hexagonal Mg2SbN(10-10) surface [P63/mmc] / r2SCAN / surface energy γ 0.91 J m⁻²
Sr3Hf2O7 [Cmc21] / r2SCAN / high-frequency dielectric constant ε∞ 3.87 / lowest zone-center optical phonon frequency 71 cm⁻¹ / highest optical phonon frequency for q → 0 including the nonanalytic term 808 cm⁻¹
monoclinic Dy6MgSc2HfS14 [P2/m], compare: mixture / LDA (remark: 4f levels left out) / volume in the local-density approximation 19.86 Å³/atom / LDA formation energy -2.056 eV per atom
tetragonal VMnCo4GaSi [I41md] / r2SCAN / V/N 11.3 Å³/atom
monoclinic Pt2Ga2O7 [P2/m] / r2SCAN / V/N 11.0 Å³/atom
NiAs-type PtSb [P63/mmc] / r2SCAN / G 34 GPa / Young's modulus of elasticity 95 GPa
tetragonal Ba4LaO4(001) surface [I4/m] / r2SCAN / E_vac − EF 2.58 eV
orthorhombic SiO2 [Ibam] / HSE06 / computed Eg (direct) 7.70 eV; vs experimental value: SiO2 (P42/mnm): optical gap 8.75 eV (single crystal, 290 K, optical absorption threshold)
trigonal Nb3TeBr3Cl4 [P3m1] / r²SCAN+rVV10 / E_f -1.32 eV per atom
cubic Na2WO3(TeO3) [P213] / HSE06 / computed Eg (direct) 4.89 eV / D_calc 4.99 g/cm3
Ti2NbGaH [P4/mmm] / PBEsol / D_calc 6.55 g/cm3 / ΔE vs. competing phases 43 meV per atom / N(EF) 0.81 per eV per atom
monoclinic Li6Pd5As [C2/m] / r2SCAN / r2SCAN resistivity of a square wire of width 8 nm at 300 K 16.3 μΩ·cm